Simulation summary

Calculations on 3R-NbS2 [R3m] (+1% biaxial strain in the (0001) plane) with rVV10 (remark: without LO-TO splitting) yield a highest Γ-point phonon frequency of 367 1/cm. Experiment gives unstrained NbS2 (3-layer polytype, R3m) a highest zone-centre phonon of 450 cm⁻¹ (Raman spectroscopy).
With DFT (r2SCAN), we obtain for Ca3As2P [P-62m] (-0.75% uniaxial strain along [0001]) a ΔE vs. the undeformed cell of 0.442 meV atom⁻¹ and a longitudinal stress in uniaxial tension (+) or compression (−) of -0.765 GPa.
With r2SCAN+SOC, we obtain for α-SrSiO₃ a computed E_g of 5.3 eV.
Calculations on Pt₂CuAl₂ [P3m1] with r2SCAN+rVV10 yield a formation energy from the elements of -0.7 eV/atom.
With optPBE-vdW, we obtain for Ag₂HgGeTe₄ [I4̄2m] (+1.5% biaxial strain in the (100) plane, other dimensions held) a ΔE vs. the undeformed cell of 3.451 meV atom⁻¹ and an average of the two in-plane principal stresses (tension taken as positive) of 1.097 GPa.
Calculations on BaRh₂Ge₂ [I4/mmm] with DFT-PBEsol yield a c-axis resistivity scaling figure of merit (ρ_0λ) of 21.16 10⁻¹⁶ Ω m².
With HISS+SOC, we obtain for ZrHfAg [P4/nmm] (on the lattice of ZrTaAg) a DOS within ~0.2 eV of E_F of 0.894 states/eV per atom.
Calculations on TlAsSe₂ [R3m] (on the lattice of TlAsTe2) with hybrid DFT (HSE06) yield a computed E_g of 0.8 eV.
With vdW-DF3-opt1, we obtain for TiCuAl [P63/mmc] a DOS within ~0.2 eV of E_F of 0.941 states/eV per atom.
With DFT-PBEsol, we obtain for Sn₅C₃ [I4̄2m] a formation energy from the elements of 0.9 eV/atom.
Calculations on CoIn₄ [Pm3̄m] with rev-vdW-DF2 yield a DOS within ~0.2 eV of E_F of 0.471 states/eV per atom.
With DFT (r2SCAN), we obtain for SrLa₂InN [P4/mmm] a formation energy from the elements of -0.9 eV/atom.
Calculations on LiMgTeI [R3m] with hybrid DFT (HSE06) yield a computed E_g of 3.6 eV.
With DFT (LDA), we obtain for Ti₃Co₂Cu [P4/mmm] a magnetization M of 0.0 Bohr magnetons per atom.
With DFT (r2SCAN), we obtain for CrSiTe₃ [R3̄] a magnetization M of 0.6 Bohr magnetons per atom. Experiment gives it a saturation moment per atom of 0.572 μB (single crystal, 2 K, SQUID magnetometry).
Calculations on TaAu5 [C2/m] (at 3 GPa) with DFT (LDA) yield a DOS within ~0.2 eV of E_F of 0.438 states/eV per atom.
Calculations on NaBa₄CuC₂O₁₀ [I4̄2m] (at 3 GPa) with DFT-PBEsol yield a lowest zone-center optical phonon frequency (negative if imaginary) of 31.23 1/cm, a mean clamped-ion dielectric constant of 3.873, a static refractive index n(0) averaged over directions of 1.968 and an optical anisotropy Δn (n_e − n_o) of -0.069.
Calculations on CdHg₃Zn₄Te₈ [P3m1] with DFT (r2SCAN) yield a calculated density of 6.492 g/cc, an average nearest-neighbor distance ⟨d_NN⟩ of 2.713 Å, a length of lattice vector a of 4.476 Å, a c-axis lattice parameter of 29.44 Å and a ⟨d_NN⟩ (Te site, 4-fold coordination) of 2.750 Å.
Calculations on ScAgSeTe [R3̄m] (at 0.5 GPa) with DFT (r2SCAN) yield a length of lattice vector a of 4.419 Å, a c-axis lattice parameter of 34.98 Å, a calculated density of 6.051 g/cc, an average nearest-neighbor distance ⟨d_NN⟩ of 2.759 Å, a distance from selenium to the closest atom in its first coordination shell of 2.670 Å and a longest center-to-vertex distance in the Se coordination polyhedron of 2.837 Å.
With DFT (r2SCAN), we obtain for Ti₂Ge₅C₇ [R3m] (-2.4% biaxial strain in the (0001) plane) a lowest zone-center optical phonon frequency (negative if imaginary) of 48.52 1/cm, a mean clamped-ion dielectric constant of 10.02 and a static refractive index n(0) averaged over directions of 3.166.
With PET-MAD-S 1.6 (machine-learned potential), we obtain for Rb₂LaScS₄ [P3̄m1] a cell volume per atom of 28 Å3/atom.
Calculations on Ce₂N₂S [P3̄m1] with DFT (r2SCAN) (remark: without LO-TO splitting) yield a highest Γ-point phonon frequency of 481 1/cm.
Calculations on CaMnF₆ [R3̄] (+0.5% biaxial strain in the (0001) plane) with r2SCAN+rVV10 (remark: doubtful: it relaxed to a cell whose proportions differ from the given one's by over 8%) yield a magnetization M of 0.4 Bohr magnetons per atom.
Calculations on BaCuGe2 [R-3m] with DFT-PBEsol (remark: doubtful: the average over energy may be far from the value at the Fermi level itself, and can even change the other way) yield a DOS within ~0.2 eV of E_F of 0.340 states/eV per atom.